Simulation summary

[PBE] ZrCr6Ga6 (Immm, #71): formation energy from the elements = -0.12 eV atom⁻¹
[PBE] LuScSi2O7 (C2, #5), -2.25% uniaxial strain along [100]: V/N = 12.1 A^3/atom
[PBEsol] Au4Cu5Sn3 (P3m1): formation energy from the elements = 0.01 eV atom⁻¹
[PET-MAD-S 1.6 (machine-learned potential)] W3Ge2Si4 (Fmm2, #42), -1.6% biaxial strain in the (010) plane: V/N = 13.5 A^3/atom
[PBEsol] monoclinic HfO2 (P21/c), +3% biaxial strain in the (001) plane: V/N = 11.7 A^3/atom [experiment: unstrained HfO2 (P21/c): volume 11.53 Å³/atom (diffraction)]
[CHGNet 0.3.0 (machine-learned potential)] HgZnSSe (R3m) (remark: without LO-TO splitting): highest phonon wavenumber at q = 0 (without LO–TO splitting) = 226 cm⁻¹
[PBE] ZrMoO4F2 (Pmmm): DOS within ~0.2 eV of E_F = 0.235 states/eV per atom
[LDA] LuYIn2O6 (Imm2, #44): CBM effective mass = 0.36 m0
[r²SCAN] La2NiO4 (Fmmm): V/N = 13.4 A^3/atom [experiment: La2NiO4 (Cmce): volume 13.46 Å³/atom (diffraction)]
[LDA] Al2Au (I4/mcm, #140), at 9 GPa: calculated E_gap = 0.00 eV [experiment: Al2Au (Fm-3m) at ambient pressure: band gap 0 eV (a metal, no gap)]
[PBE] NbSi4C3Ge2 (P3m1, #156), at 3 GPa: DOS within ~0.2 eV of E_F = 0.373 states/eV per atom
[MACE-MPA-0 (machine-learned potential)] Ag5CuSn2 (Pmm2), -1.5% uniaxial strain along [100]: V/N = 18.6 A^3/atom
[MACE-MPA-0 (machine-learned potential)] Ga2AlN3 (Cmc2_1, #36), -2.4% biaxial strain in the (001) plane: E_strain = 17.41 meV atom⁻¹, mean biaxial stress (tension positive) = -10.78 GPa
[PBE+D3(BJ)] InNbP2I2 (P2/m, #10): shortest bond length from Nb to its first coordination sphere = 2.446 angstrom, longest Nb bond length in the first coordination shell = 2.446 angstrom
[PBEsol] WReS2Se2 (P3m1, #156) (remark: doubtful: it includes the strain energy of another functional's geometry): formation energy from the elements = -0.49 eV atom⁻¹
[MACE-MPA-0 (machine-learned potential)] TaNbN (P3m1, #156): formation energy from the elements = -0.86 eV atom⁻¹